| Compound | Space group | Case | Theory | Remark | Maximum local spin moment [Bohr magnetons] | experiment |
|---|---|---|---|---|---|---|
| NiMnCl4 | - | atomically thin sheet | LDA+U | - | 4.563 | - |
| BaCoF4 | Cmc21 | - | PBE | - | 2.698 | ordered moment = 3.4 μB (for Co, 4.7 K) |
| beta-Mn2V2O7 | C2/m | - | PBEsol | - | 4.554 | Mn2V2O7 (alpha, triclinic, P-1): ordered moment = 5.19 μB (single crystal, for Mn, 4 K, single-crystal neutron diffraction refinement) |
| CsCl-type SiCo | #221 | Li on the Co site, 1/16 substitution | PBE | - | 0.657 | - |
| tetragonal CdCr2Se4 (cadmium selenochromite) | #141 | - | LDA | - | 3.181 | - |
| CuCrS2 | R3m | - | PBE | - | 2.660 | ordered moment = 2.37 μB (for Cr, by neutron diffraction) |
| orthorhombic barium dihydride | - | Sc on the Ba site, 1/8 substitution | PBEsol | - | 0.086 | - |
| CoF2 | P42/mnm | - | LDA+U | - | 2.772 | ordered moment = 2.57 μB (rutile, powder, for Co, neutron diffraction) |
| rhombohedral Mn2SeTe | #160 | (11-20) slab, 8.5-Å-thick slab | r2SCAN | not the ground state | 4.346 | - |
| trigonal SnSSe | #156 | Bi on the Se site, 1-in-9 doping, with -1.2% equibiaxial strain parallel to (0001) | HSEsol | - | 0.267 | - |
| rhombohedral MnVO3 | #155 | - | LDA | - | 3.859 | - |
| rhombohedral AgCrSe2 (silver chromium diselenide) | #160 | biaxially strained by +1% in the (0001) plane | PBE | - | 2.855 | unstrained AgCrSe2 (R3m): ordered moment = 2.7 μB (for Cr, neutron diffraction) |
| tetragonal In2CuO4 | #141 | - | HSE03 | - | 0.668 | - |
| Ga3P2As | I-4m2 | neutral Ga vacancy (next to 4 P), 30-atom cell | PBEsol | - | 0.068 | - |
| rhombohedral Cr2S3 (chromic sulfide) | #148 | - | PBEsol | - | 2.354 | ordered moment = 1.36 μB (β, for Cr, 4.2 K, Cr II site) |
| CdI2-type hafnium(IV) selenide | - | Sb on the Se site, 1/18 substitution | r²SCAN0 | - | 0.246 | - |
| NiFeSb | R3m | - | BLYP | - | 2.974 | - |
| ilmenite FeTiO3 | #148 | - | HSEsol | - | 3.442 | ordered moment = 4 μB (ilmenite, for Fe) |
| cubic GaV6Si | #200 | Ge on the Si site, 1/4 substitution | PBE | - | 0.173 | - |
| rutile titanium(IV) oxide | #136 | neutral missing Ti atom, 24-atom supercell | r2SCAN | doubtful | 0.891 | - |
| rhombohedral chromic bromide | - | atomically thin sheet, 2 monolayers | r²SCAN+rVV10 | - | 3.044 | - |
| tetragonal TaTiO4 | #109 | (110) slab, 9.5-Å-thick slab | HSEsol | - | 0.642 | - |
| monoclinic RbCsB2C14 | #8 | neutral B self-interstitial, 36-atom supercell | PBEsol | doubtful | 0.360 | - |
| Rb2PbCl6 | Fm-3m | neutral Rb vacancy, 36-atom cell | WC | - | 0.041 | - |
| orthorhombic Ge2Sn6PO15 | #25 | - | LDA | - | 0.281 | - |
| trigonal Zn6SSe5 | #156 | neutral missing Zn atom (site 3 of 6), 48-atom supercell | LDA | - | 0.003 | - |
| hexagonal CoRh | #187 | (11-20) slab, 5.2-Å-thick slab | PBEsol | - | 2.018 | - |
| orthorhombic CoCd3Se2S2 | #38 | - | RPBE | - | 2.274 | - |
| cubic SnSi3C4 | #215 | Al on the Sn site, 1/8 substitution | PBE+D3(BJ) | - | 0.064 | - |
| rhombohedral Ag2ReCl6 | #148 | atomically thin sheet, layer number N = 1 | r2SCAN | - | 2.478 | - |
| Al4Se3S | P3m1 | As substituting for S, 25% As | PBE+D3(BJ) | - | 0.143 | - |
| triclinic FeCaP2O7 | #2 | - | LDA | - | 3.706 | - |